We ran SevenNet-0 (machine-learned potential) on rhombohedral ordered Mg0.5Cd0.5SnO3 (space group R3) (remark: without LO-TO splitting) and found that its highest phonon wavenumber at q = 0 (without LO–TO splitting) is 583 1/cm. We ran PET-OMat-S (machine-learned potential) on orthorhombic MgCu3O4 (space group Amm2) (remark: without LO-TO splitting) and found that its highest phonon wavenumber at q = 0 (without LO–TO splitting) is 597 1/cm. We ran PBE on tetragonal ordered Zr0.5Ti0.5O2 (space group I-4m2) (-3% uniaxial strain parallel to [001]) (remark: without LO-TO splitting) and found that its highest phonon wavenumber at q = 0 (without LO–TO splitting) is 627 1/cm. Measurements on unstrained Zr0.5Ti0.5O2 (alloy, Pbcn) find a highest zone-centre phonon of 799 cm⁻¹ (Raman spectroscopy). We ran LDA on wurtzite aluminum phosphide (space group P63mc) ((11-20)-plane biaxial strain: -3.6%, cell clamped out of plane) (remark: without LO-TO splitting) and found that its highest phonon wavenumber at q = 0 (without LO–TO splitting) is 482 1/cm. We ran PET-OMat-S (machine-learned potential) on orthorhombic NbMo5IrPt (space group Pmm2) (remark: without LO-TO splitting) and found that its highest phonon wavenumber at q = 0 (without LO–TO splitting) is 300 1/cm. When 2H-WSSe (space group P63mc) is calculated with rev-vdW-DF2 (remark: without LO-TO splitting), the highest phonon wavenumber at q = 0 (without LO–TO splitting) is 409 1/cm. As measured, WSSe (P3m1) has a highest zone-centre phonon of 422 cm⁻¹ (film, 1 layer, 10 K, Raman). We ran optB88-vdW on trigonal HfSSe (space group P3m1) (at 2 GPa) (remark: without LO-TO splitting) and found that its highest phonon wavenumber at q = 0 (without LO–TO splitting) is 300 1/cm. When monoclinic ordered MgI0.25Br1.75 (space group Cm) is calculated with PET-OMAD-S (machine-learned potential) (remark: without LO-TO splitting), the highest phonon wavenumber at q = 0 (without LO–TO splitting) is 290 1/cm. When SnCuPF (space group P4/mmm) is calculated with PBEsol (remark: without LO-TO splitting), the highest phonon wavenumber at q = 0 (without LO–TO splitting) is 379 1/cm. When TiV2 (space group Fd-3m) is calculated with LDA (remark: without LO-TO splitting), the highest phonon wavenumber at q = 0 (without LO–TO splitting) is 347 1/cm. When half-Heusler LiInSn is calculated with PBE+D3(BJ) (remark: without LO-TO splitting), the highest phonon wavenumber at q = 0 (without LO–TO splitting) is 223 1/cm. We ran rVV10 on rhombohedral PbAs2O2Te2 (space group R-3m) (remark: without LO-TO splitting) and found that its highest phonon wavenumber at q = 0 (without LO–TO splitting) is 326 1/cm. When tetragonal AuTlTe2 (space group I-4m2) is calculated with PET-MAD-S 1.6 (machine-learned potential) (remark: without LO-TO splitting), the highest phonon wavenumber at q = 0 (without LO–TO splitting) is 130 1/cm. When trigonal SiH (space group P-3m1) ((0001)-plane biaxial strain: -3%, cell clamped out of plane) is calculated with LDA (remark: without LO-TO splitting), the highest phonon wavenumber at q = 0 (without LO–TO splitting) is 2134 1/cm. We ran WC on tetragonal LiCaSb (space group P4/nmm) (biaxially strained by +3% in the (001) plane) (remark: without LO-TO splitting) and found that its highest phonon wavenumber at q = 0 (without LO–TO splitting) is 389 1/cm. We ran r2SCAN+rVV10 on hexagonal B2NP (space group P-6m2) (remark: without LO-TO splitting) and found that its highest phonon wavenumber at q = 0 (without LO–TO splitting) is 1369 1/cm. We ran PBE on MnSe (space group Fm-3m) (remark: without LO-TO splitting) and found that its highest phonon wavenumber at q = 0 (without LO–TO splitting) is 158 1/cm. We ran MACE-MPA-0 (machine-learned potential) on an isolated sheet of AgBP2S6 (in-plane ε_xx = ε_yy = +0.75%) (remark: without LO-TO splitting) and found that its highest phonon wavenumber at q = 0 (without LO–TO splitting) is 633 1/cm. We ran GFN1-xTB (tight binding) on hexagonal ordered Sn0.5Ge0.5 (space group P63mc) (-1.6% uniaxial strain parallel to [11-20]) (remark: without LO-TO splitting) and found that its highest phonon wavenumber at q = 0 (without LO–TO splitting) is 239 1/cm. When LiScAlNbO6 (space group Pm) is calculated with MACE-MPA-0+D3(BJ) (machine-learned potential) (remark: without LO-TO splitting), the highest phonon wavenumber at q = 0 (without LO–TO splitting) is 876 1/cm. We ran PBE on trigonal ordered Mg0.5Zn0.5Se (space group P3m1) (remark: without LO-TO splitting) and found that its highest phonon wavenumber at q = 0 (without LO–TO splitting) is 281 1/cm. When trigonal SnSi2Ge3 (space group P3m1) is calculated with GFN1-xTB (tight binding) (remark: without LO-TO splitting), the highest phonon wavenumber at q = 0 (without LO–TO splitting) is 346 1/cm. We ran GFN1-xTB (tight binding) on hexagonal W2TiSnS8 (space group P-6m2) (remark: doubtful: it relaxed to a cell whose proportions differ from the given one's by over 8%; without LO-TO splitting) and found that its highest phonon wavenumber at q = 0 (without LO–TO splitting) is 424 1/cm. When monoclinic LiScN2O7 (space group C2) is calculated with PBE (remark: without LO-TO splitting), the highest phonon wavenumber at q = 0 (without LO–TO splitting) is 1080 1/cm.